Simulation summary

r2SCAN gives Cd2AuPd5 (I4/mmm, #139) a formation energy of -0.29 eV/atom. PBEsol gives CdPd7 (Fm-3m, #225) (under biaxial strain of +1.2% in the (110) plane) a density of states within about 0.2 eV of the Fermi level of 1.454 states/eV per atom, an energy relative to the unstrained cell of 3.626 meV/atom and a mean in-plane stress, positive in tension of 3.212 GPa. HLE16 gives Li2PbSnS2Se2 (P-42m) (P2 order with 67% unlike pairs) (remark: doubtful) a hole mass (harmonic mean over directions) of 0.841 m_e. r2SCAN predicts that ordered Ga0.5Al1.5NP (P3m1, #156) (under biaxial strain of +1.5% in the (11-20) plane) has a volume of 15.6 Å³/atom. r2SCAN predicts that Zn2AgAu (Fm-3m, #225) has a density of states within about 0.2 eV of the Fermi level of 0.228 states/eV per atom, a mean Fermi velocity of 14.88 10⁵ m/s, a shear modulus (Hill average) of 26.04 GPa, a Young's modulus (Hill average) of 72.92 GPa, an elastic constant C11 of 130.5 GPa and an elastic constant C12 of 117.6 GPa. SevenNet-l3i5 (machine-learned potential) predicts that Pt9Mn2Mg (P4/mmm, #123) has a volume of 15.4 Å³/atom. MACE-MPA-0 (machine-learned potential) predicts that FeCe2Ge4 (Amm2, #38) (uniaxially strained by +2% along [100]) has a volume of 20.6 Å³/atom. SCAN+rVV10 predicts that WNi (Pm-3m, #221) has a volume of 12.9 Å³/atom. PBEsol gives Nb3Mn5Co3Zn (P3m1) (+1.5% uniaxial strain along [0001], other dimensions held) a net magnetic moment of 0.10 μB/atom. r2SCAN-L predicts that CoMoTi (Imm2, #44) (with the lattice vectors of WMoCo) has a density of states within about 0.2 eV of the Fermi level of 1.126 states/eV per atom and a mean Fermi velocity of 2.340 10⁵ m/s. PBE0 gives RhYH6 (R-3m, #166) (uniaxially strained by -2% along [0001]) a computed band gap of 2.65 eV. PET-OMAD-S (machine-learned potential) predicts that MoAl (C2/m, #12) has a bulk modulus of 171 GPa. PBE0 gives InLaOSe2 (P4/nmm, #129) a computed smallest direct gap of 2.551 eV. r2SCAN predicts that ordered Sr2Mg0.5Zn0.5Sb2 (Cm, #8) (under biaxial strain of +0.75% in the (001) plane) has a mean electron effective mass of 0.30 m_e. PBEsol+DMFT predicts that Ga4Ni4Ru3FeMn4 (P-43m, #215) (uniaxially strained by -0.75% along [111]) has a largest lasting moment of a d shell in the paramagnet of 3.349 μB and a largest instantaneous moment of a d shell of 3.554 μB. r2SCAN gives high-temperature trivanadium pentoxide (under 5 GPa) a density of states within about 0.4 eV of the Fermi level of 0.486 states/eV per atom, a spin polarisation near the Fermi level of 99.87 % and a largest spin moment on one atom of 1.731 μB. Experiment gives V3O5 (P2/c) at ambient pressure an ordered moment of 1.05 μB (for V, 1.5 K, neutron powder diffraction).